Simulation summary

| formula | space group | case | functional | remark | result | observed |
|---|---|---|---|---|---|---|
| Ti5Se4 | I4/m | Br_{Se}, 1 of 12 replaced | LDA | - | mean density of states in a window of roughly ±0.4 eV centred on EF 0.756 states/eV per atom | - |
| K2AuCoO4(010) slab | Amm2 | 4.4 Å thick | HSE06 | - | calculated bandgap energy 3.82 eV | - |
| AlB2-type NbB2 | P6/mmm | Te substituting for B, 1 in 16 | AM05 | - | mean density of states in a window of roughly ±0.4 eV centred on EF 0.405 states/eV per atom | - |
| Hf3Zr3C2N4 | P3m1 | neutral C vacancy (next to 6 Zr), 36-atom cell, from the pure elements | r2SCAN | - | E_form 1.96 eV | - |
| fergusonite lanthanum niobate | C2/c | Cd_{La}, 1 of 4 replaced | r2SCAN | - | calculated largest Eg near the Fermi energy 4.065 eV; calculated gap between the highest occupied and lowest unoccupied levels 0.000 eV | LaNbO4 (C2/c): optical gap = 4.35 eV (from a fit that allows for excitons, at an unstated temperature, by diffuse reflectance, on a powder) |
| Nb3Te4 | P63/m | vanadium incorporated on the Nb sublattice, 1 of 12 replaced | BEEF-vdW | - | mean density of states in a window of roughly ±0.4 eV centred on EF 0.497 states/eV per atom | - |
| UCuBi2 | P4/nmm | - | r2SCAN | not the ground state | mean density of states in a window of roughly ±0.2 eV centred on EF 1.111 states/eV per atom; spin polarization near the Fermi level 76.87 %; maximum local spin moment 2.494 μ_B | - |
| La2Ir3CuAl4 | C222 | Cu_{La}^{0}, cell size N_atoms = 30 | HISS | - | mean density of states in a window of roughly ±0.4 eV centred on EF 0.460 states/eV per atom | - |